* A15 IrTi₃: RPBE volume 16.1 Å³ per atom [measured: volume 15.71 Å³/atom (diffraction)]
* antifluorite Li₂Se: HSE06 lattice constant a 5.973 Å [measured: a = 6.002 Å (antifluorite)]